Calculated properties

## HfNb2WN2 [P4mm]
DFT (PBEsol) results
V/N: 13.0 Å³/atom

## hexagonal-diamond Ge [P63/mmc]
AM05 results
V/N: 23.2 Å³/atom
experiment: Ge (Fd-3m): volume = 22.64 Å³/atom (298 K, diffraction)

## Co3NiSi8 [Pmmm], uniaxial [100] strain of +3%
GFN1-xTB (tight binding) results
V/N: 14.0 Å³/atom

## SrCaTa2O6 [I-42m], (110) biaxial strain, ε = +3%
DFT (PBEsol) results
V/N: 13.2 Å³/atom

## GaAl2 [I4/mmm]
DFT (PBE) results
V/N: 17.0 Å³/atom

## Fe3In2 [R-3m], +0.5% biaxial strain in the (0001) plane
DFT (PBEsol) results
V/N: 15.4 Å³/atom

## Rh2O3(II)-type In2O3, (001) biaxial strain, ε = +1.5%
r2SCAN meta-GGA results
V/N: 12.6 Å³/atom
experiment: unstrained In2O3 (R-3c): volume = 12.61 Å³/atom (diffraction)

## ordered Ta0.5Nb0.5O2 [Cmmm], at 9 gigapascals
DFT (PBEsol) results
V/N: 11.3 Å³/atom

## Sr4PdPb [Pmn2_1], uniaxial [010] strain of -3.6%
DFT (PBE) results
V/N: 36.7 Å³/atom

## In4AlP4As [Imm2]
DFT (PBE) results
V/N: 25.8 Å³/atom

## Hg2ZnS2Se [Imm2]
DFT (PBEsol) results
V/N: 24.3 Å³/atom

## LaInPb [I4_1md]
r2SCAN+rVV10 results
V/N: 31.3 Å³/atom